Calculated properties

[PBEsol0] β-GaS: calculated widest gap near the Fermi level = 2.996 eV, calculated gap between filled and empty levels = 2.996 eV; vs experiment: band gap 2.52 eV (layered hexagonal, photoconductivity spectroscopy)
[r2SCAN+rVV10] Sc3Zr3FeBi2 (P-62m) (remark: doubtful: the cells may differ in a second way, such as a distortion that only some of them made, so their differences needn't come from the stated change): density of states within about 0.4 eV of the Fermi level = 1.099 states/eV per atom
[optB88-vdW] SnPb4Se5S (C2/m) (remark: doubtful: it includes the strain energy of another functional's geometry): energy of formation = -0.47 eV/atom
[r2SCAN+SOC] SrIr2GaSn (P4/nmm), neutral point defect C_i, 30-site supercell: density of states within about 0.4 eV of the Fermi level = 0.442 states/eV per atom
[rev-vdW-DF2] RbAg3Te2(110) surface (C2/m), 13.0 Å slab: calculated band gap = 0.68 eV
[HSE12s] Cs2Cu2SSe(010) surface (Amm2), 5.4 Å slab: ionization energy = 3.11 eV
[DFT-LDA] Y5Sn3(101) surface (I4/mcm), 10.8 Å slab: density of states within about 0.2 eV of the Fermi level = 1.135 states/eV per atom
[hybrid DFT (HSE06)] CaTi2Ir2(100) surface (I4/mmm), 8.4 Å slab (remark: doubtful: it includes the strain energy of another functional's geometry): surface energy = 1.71 J/m2
[DFT (r2SCAN)] orthorhombic Ga2Se3: lattice constant a = 3.857 Å, lattice constant b = 11.65 Å, lattice constant c = 5.631 Å
[DFT (r2SCAN)] CuZn8 (I4/mmm), point defect In_Zn (next to 2 Cu and 10 Zn), 1 out of 24: substitution energy = 0.69 eV
[hybrid DFT (HSE06)] MgCd3STe3 (R3m): calculated smallest direct gap = 1.343 eV
[DFT (PBEsol)] CdIn4Sb4S (R3m): energy of formation = -0.15 eV/atom
[mBEEF] Ba2SrPb2Nb4O15 (P3m1) (remark: doubtful): hole mass (harmonic mean over directions) = 1.939 m_e
[DFT (r2SCAN)] Sc2SbTe(11-20) surface (R-3m), 8.2 Å slab: surface energy = 0.91 J/m2
[DFT (PBEsol)] Pd2Ni2Zn3(10-11) surface (R-3m), 3.5 Å slab: surface energy = 1.76 J/m2
[AM05] Y3Pt2AuZn3 (P31m): density of states within about 0.4 eV of the Fermi level = 0.648 states/eV per atom
[DFT (PBEsol)] Ag2CuPS4(100) surface (I-4), 8.3 Å slab: ionization energy = 5.53 eV
[DFT-LDA] H2MnOCl2 (Pnma), point defect N_O, 1 out of 8: net spin moment of the cell = 39 μB, largest spin moment on one atom = 4.796 μB
[DFT (r2SCAN)] rock-salt SrS, neutral point defect Sr_i, 32-site supercell: largest shift of a host atom = 0.433 Å
[DFT (PBEsol)] ZrPdAl5 (P4/mmm), point defect Ni_Al (11-fold site), 1 out of 20: substitution energy = -0.52 eV
[DFT (r2SCAN)] Cd5HgO6 (C2/m) (remark: doubtful: the average over energy may be far from the value at the Fermi level itself, and can even change the other way): density of states within about 0.4 eV of the Fermi level = 0.256 states/eV per atom
[DFT (PBEsol)] ScZr3Cu4 (P4/mmm), (110) surface, 6.8 Å film: work function = 3.75 eV
[MS-B86bl] NbV2 (Fd-3m), Ti substituting for Nb, 1 in 8: density of states within about 0.4 eV of the Fermi level = 1.347 states/eV per atom
[DFT (r2SCAN)] ordered Hf0.5Ti0.5Au (C2/m): net moment = 0.40 μB/atom
[DFT (PBEsol)] LaOH(11-20) surface (R-3m), 10.0 Å slab: ionization energy = 3.90 eV
[r2SCAN+D3(BJ)-ATM] AgCu9 (P4/mmm), (110) surface, 7.3 Å film: density of states within about 0.2 eV of the Fermi level = 0.329 states/eV per atom
[PBEsol+DMFT] MoVTe4 (P-3m1): largest lasting moment of a d shell in the paramagnet = 0.767 μB, largest instantaneous moment of a d shell = 2.003 μB
[r2SCAN+SOC] Au2Al(110) surface (Fm-3m), 17.0 Å slab (remark: doubtful: it includes the strain energy of another functional's geometry): surface energy = 0.96 J/m2
[DFT (r2SCAN)] Ca2Ni3O8(110) surface (C2/m), 15.0 Å slab: ionization energy = 5.42 eV
[hybrid DFT (HSE06)] RuNi5 (Pmmn) (remark: doubtful: it includes the strain energy of another functional's geometry): energy of formation = -0.05 eV/atom
[DFT (PBEsol)] Co2Pt2Cu (Imm2), (110) surface, 4.3 Å film: mean distance to the nearest neighbour = 2.456 Å, distance between the film's outermost nuclei = 2.214 Å, shortest distance between two atoms = 2.343 Å
[rMS-RPBEl] Rb2Te5 (C2/m), (110) surface, 20.2 Å film: ionization energy = 3.45 eV